Computed values

Ca₂Fe₃Sb(PO₄)₆ (R3, No. 146) by r2SCAN+U → largest atomic moment 4.07 μB, magnetisation 0.13 T, lead of parallel spins over the best other order -14 meV per magnetic atom
WCl3 (P63/mcm) by r2SCAN+U+rVV10 → largest atomic moment 1.83 μB, magnetisation 0.00 T
dicalcium cuprate (Immm, No. 71) by r2SCAN+U → largest atomic moment 0.55 μB, magnetisation 0.00 T, lead of parallel spins over the best other order -177 meV per magnetic atom; vs measured: ordered moment = 0.1 μB (for Cu, approximate value)
MnVO₄ (C2/m, No. 12) by r2SCAN+U → largest atomic moment 3.29 μB, magnetisation 0.00 T, lead of parallel spins over the best other order -2.8 meV per magnetic atom
FeCoB2 (Pmmn) by DFT (r2SCAN) → largest atomic moment 2.12 μB, magnetisation 0.80 T, size of the spin polarisation at Fermi level 4 %, lead of parallel spins over the best other order 8 meV per magnetic atom
Fe₃Co₄Ni₈Ga (I4/mmm, No. 139) by DFT (r2SCAN) → largest atomic moment 3.04 μB, magnetisation 1.34 T, size of the spin polarisation at Fermi level 55 %, lead of parallel spins over the best other order 76 meV per magnetic atom
Bi₂FeInO₆ (Pc, No. 7) by r2SCAN+U → largest atomic moment 3.97 μB, magnetisation 0.00 T, lead of parallel spins over the best other order -15 meV per magnetic atom
2H-silver nickelate (P6₃/mmc, No. 194) by DFT (r2SCAN) → largest atomic moment 0.98 μB, magnetisation 0.26 T, size of the spin polarisation at Fermi level 100 %, lead of parallel spins over the best other order 13 meV per magnetic atom; vs measured: AgNiO2 (2H hexagonal, charge-ordered sqrt3 x sqrt3 cell, P6322): ordered moment = 1.522 μB (for Ni, 4 K, neutron powder diffraction)
NiCl2 (P-3m1) by HSE06+D3 → largest atomic moment 1.67 μB, magnetisation 0.00 T, lead of parallel spins over the best other order -1 meV per magnetic atom; vs measured: NiCl2 (R-3m): ordered moment = 2.11 μB (for Ni)
kamiokite (Fe₂Mo₃O₈) by r2SCANh → largest atomic moment 3.49 μB, magnetisation 0.00 T, lead of parallel spins over the best other order -4 meV per magnetic atom; vs measured: ordered moment = 4.61 μB (hexagonal polar, for Fe, 1.7 K, neutron powder diffraction)
Mg₂Fe₃Si₃N₈ (P4̄, No. 81) by DFT (r2SCAN) (remark: the magnetic order is undecided) → largest atomic moment 3.31 μB, magnetisation 0.27 T, size of the spin polarisation at Fermi level 100 %, lead of parallel spins over the best other order -309 meV per magnetic atom
Sr₃Ti₃O₈ (Pmmm, No. 47) by DFT (r2SCAN) (remark: the magnetic order is undecided) → largest atomic moment 0.13 μB, magnetisation 0.03 T, size of the spin polarisation at Fermi level 46 %, lead of parallel spins over the best other order 2 meV per magnetic atom
Nb₂O₃F₃ (C2/c, No. 15) by DFT (r2SCAN) (remark: the magnetic order is undecided) → largest atomic moment 0.20 μB, magnetisation 0.08 T, size of the spin polarisation at Fermi level 28 %, lead of parallel spins over the best other order 2 meV per magnetic atom
ZnMnTi2O6 (R32) by r2SCAN+U → largest atomic moment 4.06 μB, magnetisation 0.00 T, lead of parallel spins over the best other order -9.2 meV per magnetic atom
V₂O₃F (Cmcm, No. 63) by r2SCAN+U → largest atomic moment 1.46 μB, magnetisation 0.55 T, lead of parallel spins over the best other order 5 meV per magnetic atom
TaNiGa (Cmcm, No. 63) by DFT (r2SCAN) → largest atomic moment 0.45 μB, magnetisation 0.24 T, size of the spin polarisation at Fermi level 30 %, lead of parallel spins over the best other order 5 meV per magnetic atom